Ga2N4ScY (Pmm2); r2SCAN meta-GGA; formation energy: -1.09 eV atom⁻¹
Al3CuMo2 (P4/mmm); HSE06 hybrid DFT; calculated VBM–CBM gap: 0.00 eV
simple cubic As; SevenNet-0 (machine-learned potential); V/N: 20.3 Å3/atom; vs experimental value: As (R-3m): volume = 21.52 Å³/atom (299 K, diffraction)
Pd3Se7TaTe (Pm), -1.2% axial strain in the [001] direction; r2SCAN+SOC; DOS within ~0.4 eV of EF: 0.403 states/eV per atom
Cl6GaInMn (P312), without spin polarization; DFT (PBEsol); energy referenced to the solution from a ferromagnetic initial guess: 1564 meV per Mn atom
Na2NiO4Sn (P2/m), 120° spiral magnetic order; DFT (PBEsol); highest spin magnetic moment among all atomic sites: 1.518 μB; energy relative to the FM-initialized state: -11.69 meV per Ni atom
Bi2LiO6Ru (R3); SevenNet-l3i5 (machine-learned potential) (remark: not the ground state); elastic stiffness constant C44: 28.85 GPa; Voigt-Reuss-Hill Poisson ratio ν_VRH: 0.243; isotropic aggregate VP: 3.380 km s⁻¹; speed of sound (shear waves, polycrystal): 1.970 km s⁻¹; Debye temperature from elastic constants: 275.5 K
CoInNiSb (Pmma); PBEsol+DMFT; largest persistent d-electron local moment in the paramagnet: 0.500 μB; largest instantaneous d-shell magnetic moment: 1.439 μB; quasiparticle mass renormalisation: 1.819